DFT results

r²SCAN predicts that MgPd [P4/mmm] (no spin) has a bulk modulus of 105 GPa. r²SCAN gives La2AlN3 [C2/c] a bulk modulus of 134 GPa. r²SCAN predicts that Gd4SiI5 [C2/m] has a bulk modulus of 25 GPa. r²SCAN gives Ba2Pd3 [Cmce] a bulk modulus of 57 GPa. r²SCAN gives Bi8CoIn3Nb4O28 [P2] a bulk modulus of 103 GPa. r²SCAN gives CsCl-type VRu a bulk modulus of 250 GPa. GGA-PBEsol gives ZrNbSn [I4/mmm] a bulk modulus of 136 GPa. r2SCAN+rVV10 gives La4O [Pm-3m] a bulk modulus of 49 GPa. r²SCAN gives Mg3Al2Si3O12 [Ia-3d] a bulk modulus of 175 GPa. Experimentally, it has a bulk modulus of 179 GPa (garnet, 300 K, natural sample, K' fixed at 4, high-pressure compression). r2SCAN+U gives Mn2Sn3O8 [P63mc] a bulk modulus of 129 GPa. r²SCAN gives Hf2Ge [I4/mcm] a bulk modulus of 142 GPa. r²SCAN predicts that Ti4RuAg [P4/mmm] has a bulk modulus of 141 GPa. r2SCAN+rVV10 gives NaY(SO4)2 [C2/m] a bulk modulus of 33 GPa. r²SCAN predicts that Ag2AuBr6 [P-1] has a bulk modulus of 10 GPa. r²SCAN predicts that ScCuSn [P63mc] has a bulk modulus of 93 GPa. r²SCAN gives Zr6MnTe2 [P-62m] a bulk modulus of 109 GPa. r2SCAN+rVV10 predicts that Th2Os2Ga [C2/c] has a bulk modulus of 132 GPa. r²SCAN predicts that Nb3Mo3SnSi [R3] has a bulk modulus of 213 GPa. r²SCAN gives Zn6GeSi2Se12 [I-42m] a bulk modulus of 42 GPa. r²SCAN gives Cu2CdGeTe2Se2 [C2] a bulk modulus of 57 GPa. r2SCAN+rVV10 gives tantalum tetratelluride [P4/ncc] a bulk modulus of 43 GPa. r²SCAN predicts that CaPtSi3 [I4mm] has a bulk modulus of 112 GPa. r²SCAN gives monoclinic Cu6Sn5 a bulk modulus of 94 GPa. In the lab, it shows a bulk modulus of 84.4 GPa (ultrasonic pulse-echo). r²SCAN predicts that SrSc7Hf16N16 [Fmmm] has a bulk modulus of 165 GPa.